Calculated properties

crystal  space group  theory  remark  result  expt.
CrF6Sc  R32  r2SCAN+U  -  formation enthalpy -3.66 eV atom⁻¹  -
Ba4Fe3O12Ti  Cm  r2SCAN  -  maximum local moment m_max 3.69 μB; energetic preference for ferromagnetism over the lowest-lying alternative ordering -58 meV per magnetic atom  -
L21 AlFe2V  -  the RPA on formation and cohesion (on PBEsol's orbitals)  -  formation energy in the random phase approximation -0.37 eV atom⁻¹; RPA atomization energy per atom 4.47 eV atom⁻¹  -
CuFSSr  P4/nmm  r2SCAN  -  volume 16.8 A^3/atom  volume 16.94 Å³/atom (diffraction)
LiS2Y  Cmmm  HSE06  -  calculated E_g 2.75 eV  -
As2MoRu  Pmn21  HSE06  -  calculated E_g 0.00 eV  -
CsLiSe2Zn  I-4m2  HSE06  -  calculated E_g 2.98 eV  -
Mg2FeWO6  R32  r2SCAN+U  the magnetic order is undecided  maximum local moment m_max 3.69 μB; saturation magnetic polarisation J_s 0.43 T; energetic preference for ferromagnetism over the lowest-lying alternative ordering 0.0 meV per magnetic atom  -
r-boron monosulfide  -  HSE06  -  calculated E_g 3.26 eV  band gap 3.1 eV (rhombohedral layered r-BS, powder, 300 K, UV-visible absorption spectroscopy)
CoGa8Sc2  P4/mmm  r2SCAN  -  magnetic moment per atom 0.00 μ_B/atom  -
P8Cl  C2/m  r2SCAN+rVV10  -  volume 20.9 A^3/atom  -
double perovskite Ba2INaO6  -  an optimally tuned hybrid (PBE-based, with a spin-orbit correction)  -  calculated energy difference ΔE_g between the smallest direct and fundamental band gaps using the optimally tuned (OT) hybrid 0.00 eV  -
IrLi3O4  C2/m  r2SCAN  -  calculated density 6.39 g cm⁻³; cohesion energy 4.56 eV atom⁻¹  -
Be2N3P  Cc  r2SCAN  -  volume 7.8 A^3/atom  -
As2Se2Te  R3m  r2SCAN+rVV10  -  volume 24.7 A^3/atom  -
Y4Mg5Al3  P-6m2  r2SCAN  -  bulk modulus K 56 GPa  -
LuAc2WO6  P21/c  r2SCAN+U  -  formation enthalpy -3.30 eV atom⁻¹  -
sodium germyl  Pnma  r2SCAN  -  volume 13.1 A^3/atom  -
AgAu3Cs4  P4/mmm  r2SCAN  -  magnetic moment per atom 0.00 μ_B/atom  -
AsCa2NiO6  Cmc21  r2SCAN+U  -  volume 12.6 A^3/atom  -
AsCPa  P4/nmm  r2SCAN  -  volume 17.0 A^3/atom  -
Na2TiTeO6  P21/c  r2SCAN, harmonic  -  softest optical mode frequency at the Γ point (r2SCAN, negative for an unstable mode) 117 1/cm; r2SCAN maximum zone-center phonon frequency without the nonanalytic correction 852 1/cm; lowest wavenumber of the cell-doubling phonons calculated with r2SCAN (negative if imaginary) 86 1/cm; phonon ω_min (r2SCAN, negative if imaginary, else 0) 0 1/cm; maximum phonon energy ħω_max (r²SCAN) 864 1/cm; average phonon frequency (r2SCAN) 355 1/cm  -
Fe4LiNiO8  C2/m  r2SCANh  -  r²SCANh bandgap E_g 1.19 eV; E_g,dir − E_g (r2SCANh) 0.05 eV  -
KN2U  R-3m  r2SCAN  -  calculated density 7.30 g cm⁻³; energy above the convex hull of competing phases -75 meV per atom; cohesion energy 5.22 eV atom⁻¹  -